Computed values

crystal & symmetry & case & theory & result & experimental value \\
\hline
In$_2$GeTe & I$\bar{4}$2d, tetragonal & - & r2SCAN & cell parameter a 6.394 angstrom; unit-cell parameter c 12.81 angstrom; calculated density 5.449 g/cm3; nearest-neighbor distance averaged over all atoms 2.699 angstrom; shortest In–X distance (X in the first shell) 2.618 angstrom; longest In–X distance (X = first-shell neighbor) 2.943 angstrom & - \\
W2MoGeC4 & P3m1 & -1% biaxial strain in the (11-20) plane & r2SCAN & cell parameter a 3.160 angstrom; unit-cell parameter c 11.41 angstrom; calculated density 9.730 g/cm3; nearest-neighbor distance averaged over all atoms 1.982 angstrom; shortest C–X distance (X in the first shell) 1.937 angstrom; longest C–X distance (X = first-shell neighbor) 2.082 angstrom & - \\
MnCo2Ga3 & P4/mmm & - & PBEsol & cell parameter a 2.770 angstrom; unit-cell parameter c 9.287 angstrom; calculated density 8.900 g/cm3; nearest-neighbor distance averaged over all atoms 2.477 angstrom; mean bond length at the Ga site for 8-fold coordination 2.497 angstrom & - \\
La$_2$PbTiO$_6$ & R$\bar{3}$, rhombohedral & - & HSE06 & cell parameter a 6.075 angstrom; unit-cell parameter c 14.05 angstrom; calculated density 6.978 g/cm3; nearest-neighbor distance averaged over all atoms 2.104 angstrom & - \\
TiMoReS$_6$ & Cm, monoclinic & under an applied pressure of 1.5 GPa & r²SCAN+D3(BJ) & cell parameter a 15.03 angstrom; unit-cell parameter b 3.175 angstrom; unit-cell parameter c 6.966 angstrom; calculated density 5.552 g/cm3; nearest-neighbor distance averaged over all atoms 2.380 angstrom; shortest Ti–X distance (X in the first shell) 2.379 angstrom & - \\
Cu3VS3Te & R3m & - & HSE06 & cell parameter a 8.068 angstrom; unit-cell parameter c 9.220 angstrom; calculated density 4.460 g/cm3; nearest-neighbor distance averaged over all atoms 2.264 angstrom & - \\
HfMoS$_3$Te & P3m1, trigonal & - & r²SCAN+rVV10 & cell parameter a 3.445 angstrom; unit-cell parameter c 12.67 angstrom; calculated density 6.350 g/cm3; nearest-neighbor distance averaged over all atoms 2.536 angstrom; shortest S–X distance (X in the first shell) 2.443 angstrom; longest S–X distance (X = first-shell neighbor) 2.546 angstrom & - \\
Cu2SnS3 & Imm2 & -1% biaxial strain in the (001) plane & r2SCAN & cell parameter a 3.838 angstrom; unit-cell parameter b 11.38 angstrom; unit-cell parameter c 5.451 angstrom; calculated density 4.772 g/cm3; nearest-neighbor distance averaged over all atoms 2.312 angstrom; shortest S–X distance (X in the first shell) 2.286 angstrom & unstrained Cu2SnS3 (cubic, F-43m): density = 4.68 g/cm³ (experimental, not X-ray) \\
SrCa$_2$O$_3$ & P$\bar{3}$m1, trigonal & under an applied pressure of 2 GPa & r2SCAN & cell parameter a 3.463 angstrom; unit-cell parameter c 8.507 angstrom; calculated density 4.056 g/cm3; nearest-neighbor distance averaged over all atoms 2.435 angstrom; shortest O–X distance (X in the first shell) 2.418 angstrom; longest O–X distance (X = first-shell neighbor) 2.519 angstrom & - \\
CaTiF$_6$ & Fm$\bar{3}$m, cubic & - & HSE06 & cell parameter a 8.265 angstrom; calculated density 2.376 g/cm3; nearest-neighbor distance averaged over all atoms 1.918 angstrom & - \\
ordered Sr$_{0.5}$Ca$_{0.5}$La$_2$InN & I4/mmm, tetragonal & +1.2% axial strain in the [110] direction & r2SCAN & cell parameter a 7.291 angstrom; unit-cell parameter c 10.18 angstrom; calculated density 5.773 g/cm3; nearest-neighbor distance averaged over all atoms 2.757 angstrom; shortest Ca–X distance (X in the first shell) 2.473 angstrom; longest Ca–X distance (X = first-shell neighbor) 2.473 angstrom & - \\
ordered Zn$_{0.5}$Hg$_{0.5}$TiO$_3$ & R3, rhombohedral & - & r2SCAN & cell parameter a 5.204 angstrom; unit-cell parameter c 14.34 angstrom; calculated density 6.778 g/cm3; nearest-neighbor distance averaged over all atoms 1.935 angstrom; shortest Ti–X distance (X in the first shell) 1.880 angstrom; longest Ti–X distance (X = first-shell neighbor) 2.090 angstrom & - \\
MgIn$_3$O & Pm$\bar{3}$m, cubic & - & r2SCAN & cell parameter a 4.805 angstrom; calculated density 5.761 g/cm3; nearest-neighbor distance averaged over all atoms 2.601 angstrom; mean bond length at the In site for 2-fold coordination 2.402 angstrom & - \\
ordered Ga$_{0.75}$Al$_{0.25}$P$_{0.25}$Sb$_{0.75}$ & Cm, monoclinic & +2% (010) biaxial strain & r2SCAN & cell parameter a 14.27 angstrom; unit-cell parameter b 4.185 angstrom; unit-cell parameter c 7.460 angstrom; calculated density 4.788 g/cm3; nearest-neighbor distance averaged over all atoms 2.539 angstrom; shortest Ga–X distance (X in the first shell) 2.413 angstrom & - \\
Nb$_2$Cr$_3$Mo & R$\bar{3}$m, rhombohedral & +1% (0001) biaxial strain & r2SCAN & cell parameter a 5.010 angstrom; unit-cell parameter c 12.20 angstrom; calculated density 8.220 g/cm3; nearest-neighbor distance averaged over all atoms 2.638 angstrom; shortest Nb–X distance (X in the first shell) 2.922 angstrom; longest Nb–X distance (X = first-shell neighbor) 3.081 angstrom & - \\
FePtNi & I4mm & - & r2SCAN & cell parameter a 2.689 angstrom; unit-cell parameter c 10.61 angstrom; calculated density 13.41 g/cm3; nearest-neighbor distance averaged over all atoms 2.542 angstrom; shortest Fe–X distance (X in the first shell) 2.489 angstrom; longest Fe–X distance (X = first-shell neighbor) 2.689 angstrom & - \\
diamond-cubic Ge & Fd-3m & at 3 GPa & r2SCAN & cell parameter a 5.603 angstrom; calculated density 5.486 g/cm3; nearest-neighbor distance averaged over all atoms 2.426 angstrom; shortest Ge–X distance (X in the first shell) 2.426 angstrom; longest Ge–X distance (X = first-shell neighbor) 2.426 angstrom; dilatation ΔV/V -3.767 % & Ge (Fd-3m) at ambient pressure: a = 5.65 Å (experimental reference value); Ge (diamond cubic, Fd-3m) at ambient pressure: density = 5.323 g/cm³ (293 K) \\
CaMg$_2$Sb$_2$ & P$\bar{3}$m1, trigonal & +2% (0001) biaxial strain & PBEsol & cell parameter a 4.736 angstrom; unit-cell parameter c 7.364 angstrom; calculated density 3.857 g/cm3; nearest-neighbor distance averaged over all atoms 2.958 angstrom; shortest Sb–X distance (X in the first shell) 2.882 angstrom; longest Sb–X distance (X = first-shell neighbor) 3.259 angstrom & unstrained CaMg2Sb2 (Al2CaSi2 type, P-3m1): density = 3.95 g/cm³ (direct density measurement); unstrained CaMg2Sb2 (CaAl2Si2 type, trigonal, P-3m1): a = 4.66, c = 7.58 Å (literature diffraction) \\
Nb2CuCS2 & P3m1 & at 5 GPa & r2SCAN & cell parameter a 3.325 angstrom; unit-cell parameter c 8.941 angstrom; calculated density 6.313 g/cm3; nearest-neighbor distance averaged over all atoms 2.206 angstrom; shortest C–X distance (X in the first shell) 2.211 angstrom; longest C–X distance (X = first-shell neighbor) 2.230 angstrom & - \\
Li2MnSnSe4 & I-4 & - & HSE06 & cell parameter a 5.969 angstrom; unit-cell parameter c 11.55 angstrom; calculated density 4.061 g/cm3; nearest-neighbor distance averaged over all atoms 2.548 angstrom; shortest Mn–X distance (X in the first shell) 2.558 angstrom; longest Mn–X distance (X = first-shell neighbor) 2.558 angstrom & Li2MnSnSe4 (orthorhombic): density = 4.126 g/cm³ (calculated from X-ray cell) \\
Ba$_2$MgB$_2$S$_6$ & C2/m, monoclinic & - & r2SCAN & cell parameter a 11.45 angstrom; unit-cell parameter b 6.448 angstrom; unit-cell parameter c 7.674 angstrom; calculated density 3.413 g/cm3; nearest-neighbor distance averaged over all atoms 2.145 angstrom; conventional unit-cell parameter β 118.3 degrees & - \\
Na2Li2SSe & P4mm & - & HSE06 & cell parameter a 4.101 angstrom; unit-cell parameter c 6.649 angstrom; calculated density 2.537 g/cm3; nearest-neighbor distance averaged over all atoms 2.618 angstrom & - \\
PtSi & C2/m, monoclinic & - & PBEsol & cell parameter a 6.647 angstrom; unit-cell parameter b 3.934 angstrom; unit-cell parameter c 5.338 angstrom; calculated density 11.61 g/cm3; nearest-neighbor distance averaged over all atoms 2.376 angstrom; conventional unit-cell parameter β 113.8 degrees & PtSi (orthorhombic, Pnma): density = 12.4 g/cm³ (298 K) \\
ordered Sc$_{0.5}$In$_{0.5}$N & R$\bar{3}$m, rhombohedral & - & r2SCAN & cell parameter a 3.265 angstrom; unit-cell parameter c 15.69 angstrom; calculated density 6.458 g/cm3; nearest-neighbor distance averaged over all atoms 2.278 angstrom; shortest Sc–X distance (X in the first shell) 2.261 angstrom; longest Sc–X distance (X = first-shell neighbor) 2.261 angstrom & - \\